Computed values

[HSE06] ordered CoGa₀.₇₅Al₀.₂₅ (space group R3̄m, rhombohedral), under 4.5 GPa: density of states within about 0.2 eV of the Fermi level = 0.245 states/eV per atom
[MS0] L21 VRu₂Ga: volume = 13 Å³ per atom
[PBEsol] ZrTi₂Pd₅ (space group P4mm, tetragonal): calculated band gap = 0.0 eV
[r2SCAN+rVV10] C₁₀H₄N₂S₂ (space group P2₁/c, monoclinic), +2% (010) biaxial strain: volume = 12 Å³ per atom; vs observed: unstrained C10H4N2S2 (P21/c): volume = 12.86 Å³/atom (293 K, diffraction)
[PBEsol] LiCu3ZrTe4 (space group P-43m), +3.6% shear strain between [001] and [110]: calculated band gap = 1.3 eV
[PET-OMat-S (machine-learned potential)] FeCoGa (space group P3m1): formation energy = -0.2 eV per atom
[SevenNet-l3i5 (machine-learned potential)] Ca4Bi3SbO14 (space group C2/m): volume = 14 Å³ per atom
[BEEF-vdW] MnSnS₄ (space group P2/m, monoclinic), NSP calculation: calculated band gap = 0.0 eV
[HSE06] MgY₂SiO₆ (space group R3̄, rhombohedral) (remark: doubtful: it includes the strain energy of another functional's geometry): formation energy = -3.3 eV per atom
[r2SCAN] InGaS3 (space group P61), -4.5% uniaxial strain along [0001]: electron effective mass = 0.26 electron masses
[PBEsol] Ba₃Al₂Ge₂ (space group Immm, orthorhombic): lattice constant a = 4.300 Å, lattice constant b = 5.033 Å, lattice constant c = 19.89 Å, density = 4.716 g/cm³, mean distance to the nearest neighbour = 2.962 Å
[PBEsol] Ta4ReWMnFe (space group Pmm2): magnetic moment = 0.0 μB per atom